Crystal, Space group, System, Theory, Remark, Result, measured
IrPt3, Pm-3m, "(111) surface, 13.5 Å film", PBEsol, doubtful, N(E) within ~0.2 eV of E_F 1.692 states/eV per atom, -
(100)-oriented Sr3V2O8 surface, C2, film 8.7 angstroms in thickness, BLYP, -, calculated bandgap energy 3.09 eV, "bulk Sr3V2O8 (R-3m): band gap 3.45 eV (powder, 295 K, UV-visible diffuse reflectance)"
(110)-oriented W3Cr2 surface, P4/mmm, film 8.6 angstroms in thickness, HSEsol, -, N(E) within ~0.2 eV of E_F 0.648 states/eV per atom, -
Cu3Al, P63/mmc, "neutral interstitial H atom, 24 atoms/cell", r²SCAN, -, N(E) within ~0.4 eV of E_F 0.274 states/eV per atom, -
YCoAl2, -, "(001) slab, around 14 angstroms thick, outermost aluminum swapped out for gallium", HSE06, -, calculated bandgap energy 0.00 eV, -
(11-20)-oriented NbMoN surface, P3m1, film 7.7 angstroms in thickness, WC, -, work function Φ 3.51 eV, -
4H(b)-TaSe2, -, "substitutional Ge impurity at the Se site (site 1 of 2), 1/24 substitution", HSE06, -, N(E) within ~0.4 eV of E_F 0.436 states/eV per atom, -
Sr2IrO3, -, "(100) slab, slab thickness of about 7 Å, surface indexed in the ordered cell", r²SCAN, -, work function Φ 2.47 eV, -
HfZrZn4, Immm, -, OFR2, -, N(E) within ~0.2 eV of E_F 0.649 states/eV per atom, -
CaF2, P-62m, "neutral interstitial H atom, F-rich limit, 27-atom supercell", SOGGA, -, defect formation energy 2.93 eV, -
(001)-oriented BiInO3 surface, Pnma, film 8.4 angstroms in thickness, HSE06, -, surface energy 0.73 J m⁻², -
Gd2Ge2O7, P1, "Ga substituting for Ge (site 4 of 4), 1 in 8", PBEsol, -, calculated largest eigenvalue gap in the neighborhood of the Fermi level 2.942 eV; calculated HOMO-LUMO energy gap ΔE_HL 0.164 eV, -
BaAu3Ge, I4mm, "(100) surface, 11.9 Å film", HSE06, -, work function Φ 3.78 eV, -
(101)-oriented Mg5Y surface, P4/mmm, film 16.7 angstroms in thickness, HISS, doubtful: it includes the strain energy of another functional's geometry, surface energy 0.94 J m⁻², -
(11-20)-oriented LaAuAsH surface, P3m1, film 6.5 angstroms in thickness, PBEsol, -, slab thickness between the outermost nuclei 6.295 Å; shortest interatomic contact 1.720 Å, -
Bi5S8, F-43m, "neutral Bi self-interstitial, 26 atoms/cell", HSE06, -, N(E) within ~0.4 eV of E_F 0.083 states/eV per atom, -
MgCdSe2, P-4m2, -, r2SCAN+D3(BJ)-ATM, -, CBM effective mass 0.17 m_0, -
HfIrCoIn, F-43m, -, r²SCAN, -, net magnetization 0.26 μ_B/atom, -
(10-11)-oriented Ti8Ta6Al surface, R-3, film 11.8 angstroms in thickness, r²SCAN, -, N(E) within ~0.2 eV of E_F 1.113 states/eV per atom, -
MgNi, P63/mmc, "neutral Mg antisite on the Ni site, 36 atoms/cell", LDA, -, N(E) within ~0.4 eV of E_F 0.682 states/eV per atom, -
MgCN2, R-3m, "(11-20) surface, 4.9 Å film", SCAN, -, electron affinity (EA) 1.73 eV, -
Na5WNO4, Cmc21, "substitutional Si impurity at the N site, 1/4 substitution", r²SCAN, -, calculated largest eigenvalue gap in the neighborhood of the Fermi level 1.218 eV; calculated HOMO-LUMO energy gap ΔE_HL 0.228 eV, -
ScMnRh2, Fm-3m, "substitutional Au impurity at the Rh site, 1/16 substitution", r²SCAN, doubtful, total spin magnetic moment of the cell 37.12 μ_B, -
Zr3Se2Te4, P-3m1, -, r2SCAN+rVV10, -, N(E) within ~0.4 eV of E_F 0.248 states/eV per atom, -
Ba5Al5Si, P-6m2, "substitutional La impurity at the Ba site (5-fold site), 1/15 substitution", r2SCAN+SOC, doubtful: it includes the strain energy of another functional's geometry, substitutional energy -0.49 eV, -
Ag3NbS4, P-43m, "substitutional Cd impurity at the Ag site, 1/12 substitution", HSE06, -, average distance from the dopant site to its 4 nearest neighbors 2.566 Å; relative variation of the volume per atom 1.708 %, -
Ir12Sn3Ge, P-42m, -, PBEsol, -, formation energy 0.05 eV atom⁻¹, -
Cs5AuAs2, R-3m, -, HSE12, -, calculated bandgap energy 1.54 eV, -
ZrAu2Al2, P4/nmm, -, HSE06, -, N(E) within ~0.2 eV of E_F 0.335 states/eV per atom, -
PdAu4In2, Cmmm, "neutral In antisite on the Au site (site 2 of 2), 28 atoms/cell", PBEsol, -, N(E) within ~0.4 eV of E_F 0.372 states/eV per atom, -
In5NP2As2, Cm, "neutral In vacancy defect (site 3 of 5), 30 atoms/cell", r²SCAN, -, average outward movement of the atoms coordinating the defect site -0.734 Å; maximum atomic displacement in the host lattice 2.295 Å, -
(010)-oriented Y3Sc2AlN6 surface, C2/m, film 9.8 angstroms in thickness, r²SCAN, -, surface energy 2.26 J m⁻², -